Computed values

PET-OMat-S (machine-learned potential) predicts that hexagonal BaZrSe3 [P63/mmc] has a mean atomic volume of 29 Å3/atom. PET-OMAD-S (machine-learned potential) gives KScZr2O6 [No. 25] a mean atomic volume of 14 Å3/atom. MACE-MPA-0 (machine-learned potential) gives HfTaSi2 [No. 59] a mean atomic volume of 17 Å3/atom. DFT (r2SCAN) gives SnPbZrNbO6 [P4mm] (at 5 GPa) a mean atomic volume of 14 Å3/atom. DFT (PBEsol) gives alpha-Ti a mean atomic volume of 17 Å3/atom. Experiment gives it a volume of 17.66 Å³/atom (diffraction). DFT (PBEsol) gives EuIn2Si2 [No. 99] a mean atomic volume of 27 Å3/atom. r2SCAN+rVV10 gives ordered GeS0.5Se0.5 [No. 14] a mean atomic volume of 23 Å3/atom. DFT (PBE) gives antiperovskite Sc3AlC [No. 221] a mean atomic volume of 18 Å3/atom.